DFT results

crystal  symmetry  system  expt.  method  result
hexagonal CaCu₂Al  P6₃/mmc  compare: mixture  -  PBEsol against the same mixture relaxed again  energy in PBEsol above the mixture of its competing phases 3 meV per atom
rhombohedral YHf₃O₃N₃  R3̄  -  -  r²SCAN  shear modulus 88 GPa; Young's modulus 231 GPa
BaCu2SnTe2Se2  P3121  temperature: 600, bands: hse06, carriers: electrons, doping: 19  -  strained cells' stresses (r2SCAN+rVV10)  longitudinal modulus, as AMSET was given it 71 GPa
tetragonal ZnIn₂S₄  I4̄  -  ZnIn2S4 ((III)a layered polytype, R3m): density 4.38 g/cm³; ZnIn2S4 (hexagonal, P63mc): band gap 2.4 eV (powder, UV-vis diffuse reflectance)  HSE  calculated least direct gap 2.67 eV; density 4.09 g/cm³; energy above competing phases -3 meV/atom
orthorhombic Ru₅Si₃  Pbam  -  -  r²SCAN  volume 13 Å³ per atom
monoclinic CsRh₅S₈  C2/m  temperature: 300  -  Boltzmann equation in r2SCAN  mean lattice thermal conductivity at 300 K by the Boltzmann equation in r2SCAN 3.14 W/(m K); lattice thermal conductivity in its worst direction at 300 K by the Boltzmann equation in r2SCAN 1.61 W/(m K); ratio of the best direction's lattice thermal conductivity to the worst's at 300 K by the Boltzmann equation in r2SCAN 3.51; mean width of the phonons, as a share of their frequency, at 300 K by the Boltzmann equation in r2SCAN 2.04 %; share of the lattice thermal conductivity that is tunnelling between modes at 300 K by the Boltzmann equation in r2SCAN 5.20 %
orthorhombic BeCoSbS₂  Pca2₁  -  -  HSE  calculated band gap 1.7 eV
FeB-type HfB  Pnma  -  -  phonons alone in PBEsol, at 300 K, with spin-orbit coupling  phonon-limited resistivity at 300 K, with spin-orbit coupling 17.88 μΩ cm; mean free path of electrons at 300 K, with spin-orbit coupling 6.8 nm
hexagonal Co₉SnGe₈  P6̄m2  spin-orbit: if heavy  -  the bands' velocities (r2SCAN, with PBEsol's spin-orbit correction)  plasma energy in r2SCAN, with any correction for spin-orbit coupling 4.87 eV
tetragonal ScTiCu₃  I4mm  -  -  r²SCAN  shear modulus 45 GPa; Young's modulus 120 GPa
orthorhombic TaVRe  Imma  -  -  r²SCAN  bulk modulus 269 GPa
orthorhombic Nb₅B₄N₂  Immm  -  -  r²SCAN  density 7.68 g/cm³; energy above competing phases 21 meV/atom; cohesive energy 7.06 eV/atom; states at Fermi level 0.21 per eV per atom